Calculated properties

| Formula | Symmetry | Case | Functional | Volume [Å³ per atom] | experiment |
|---|---|---|---|---|---|
| Pb3Au2 | P6_3/mmc | - | PET-OMat-S (machine-learned potential) | 27.9 | - |
| ZrSi5N8 | F-43m | - | GFN1-xTB (tight binding) | 9.6 | - |
| La2AsSe | P4/mmm | - | BEEF-vdW | 29.4 | - |
| β-MoGe2 | I4/mmm | +1.6% uniaxial strain along [110] | TM | 15.0 | unstrained MoGe2 (Pnma): volume 15.65 Å³/atom (diffraction) |
| CrRh2Ni9 | P4/mmm | - | HSE06 | 11.9 | - |
| TiOF2 | C2/c | - | PBEsol | 12.6 | - |
| Ag4Ni | Immm | - | PBEsol | 15.4 | - |
| Sn3Si6C | Imm2 | +1% biaxial strain in the (001) plane | PET-OMAD-S (machine-learned potential) | 21.7 | - |
| Sn3Nb2Se10 | C2/m | - | rVV10 | 26.4 | - |
| V2NiS4 | C2/m | - | LDA | 13.8 | - |
| AuMn4C2As | P-6m2 | - | PBEsol | 11.2 | - |
| C4H8N2S2 | C2/c | at 4 GPa | rVV10 | 8.1 | C4H8N2S2 (C2/c) at ambient pressure: volume 9.57 Å³/atom (273 K, diffraction) |